DFT results

[HSE12] cadmium mercury sulfide (CdHgS₂) [No. 5], +2.4% biaxial strain parallel to (010): calculated band gap = 1.92 eV
[v2-sregTM] Al6PAs2Sb3 [P3m1]: calculated band gap = 0.74 eV
[PBEsol] sodium oxide (Na₂O) [No. 136]: calculated band gap = 1.05 eV
[r2SCAN+rVV10+SOC] TiMoSe₃Te [No. 156]: calculated band gap = 0.00 eV
[HSE06] iron lanthanum titanium oxide (FeLa₂TiO₆) [No. 14]: calculated band gap = 2.32 eV
[r2SCAN+rVV10] rhodium gold germanide (Rh₂AuGe) [No. 123]: calculated band gap = 0.00 eV
[GW (G₀W₀@HSE06)] sodium magnesium antimonide (NaMg₄Sb₃) [No. 166]: calculated band gap = 1.40 eV
[HSE06] Cs2Na2SeTe [P4mm]: calculated band gap = 2.82 eV
[PBEsol] Cs2TaOCl5 [I4mm]: calculated band gap = 2.71 eV
[GLLB-SC] HfTiN₂S [No. 107], -0.5% biaxial strain parallel to (001): calculated band gap = 1.95 eV
[TM] CdZnGe₂Sb₄ [No. 82]: calculated band gap = 0.00 eV
[B3LYP+SOC] AlB₃Sb₂As₂ [No. 8]: calculated band gap = 0.90 eV
[HSE06] K3SbS3 [R3m]: calculated band gap = 3.54 eV
[HISS] AlSeH [P1], on the lattice of GaSeH: calculated band gap = 2.73 eV
[PBEsol] lithium indium phosphide (LiInP) [No. 164]: calculated band gap = 0.38 eV
[LDA] CdP2 [Pna21]: calculated band gap = 1.32 eV [measured: CdP2 (P43212): band gap = 2.06 eV (single crystal, 300 K)]